Task: estimate the LAK result for bcc Mo.
Answer: density of states within about 0.2 eV of the Fermi level 0.528 states/eV per atom, mean Fermi velocity 8.496 10⁵ m/s, Drude plasma energy (mean over directions) 8.472 eV and resistivity times mean free path, ρλ (mean over directions) 6.514 10⁻¹⁶ Ω m²
Experiment gives it a plasma energy of 5.78 eV (from infrared Drude fit, optical). Experiment gives Mo (Im-3m) a product of resistivity and mean free path of 6.2 10⁻¹⁶ Ω m² (film, 295 K, by Fuchs' model, Fuchs-Sondheimer fit of resistivity against thickness).